Compound	Space group	Case	Method	Result	measured
Mo5Si2	P2	-	DFT (r2SCAN)	E_f -0.30 eV per atom	-
Fe9BeAl17(001) slab	I4mm	-	DFT (r2SCAN)	surface energy 1.44 J/m2	-
CsMn2SbBr2	P-42m	-	r2SCAN+rVV10	volume per atom 32.1 Å³/atom	-
BeCN2(001) slab	Pbcm	-	DFT (r2SCAN)	surface energy 0.07 J/m2	-
MgTa2Mn	C2/m	-	DFT (r2SCAN)	theoretical density 10.67 g/cm3; decomposition energy ΔE_d (compound minus competing phases) 385 meV per atom; cohesive energy (E_coh) 4.90 eV per atom; total DOS at the Fermi energy 0.56 per eV per atom	-
Zn5O4	R-3m	-	DFT (r2SCAN)	net magnetic moment μ 0.00 μB per atom	-
TiMo4Ga2	R-3m	-	DFT (r2SCAN)	theoretical band gap 0.00 eV	-
YTiF6	P-1	-	r2SCAN+U	volume per atom 17.3 Å³/atom	-
Ni2WO6	P-3	-	r2SCAN+U	E_f -1.50 eV per atom	-
AgNbS2	P21/m	treated as non-magnetic	r2SCAN+rVV10	E_f -0.88 eV per atom	-
Mn7W2N9	P21	-	DFT (r2SCAN)	E_f -0.59 eV per atom	-
Y2MoO6	Ccce	-	the learned potential PET-MAD, at its own relaxed structure and not DFT's	equilibrium volume predicted by a machine-learned interatomic potential 12.90 Å³/atom; MLFF-predicted E_form after MLFF relaxation -3.208 eV per atom; ΔE_MLIP vs. competing phases (all phases MLIP-relaxed) 12 meV per atom	Y2MoO6 (C2/c): volume = 12.70 Å³/atom (diffraction)
Ga7C	P-3m1	-	DFT (r2SCAN)	theoretical density 6.20 g/cm3; decomposition energy ΔE_d (compound minus competing phases) 224 meV per atom; cohesive energy (E_coh) 3.21 eV per atom; total DOS at the Fermi energy 0.31 per eV per atom	-
CuFeO2	I-4m2	-	r2SCAN+U	bulk modulus B_0 104 GPa	CuFeO2 (3-layer polytype, R-3m): bulk modulus = 156 GPa (powder, high-pressure XRD to 10 GPa)
IrAs3	Im-3	-	r2SCAN+rVV10	E_f -0.50 eV per atom	-
YSn2	Cmcm	-	DFT (r2SCAN)	bulk modulus B_0 63 GPa	-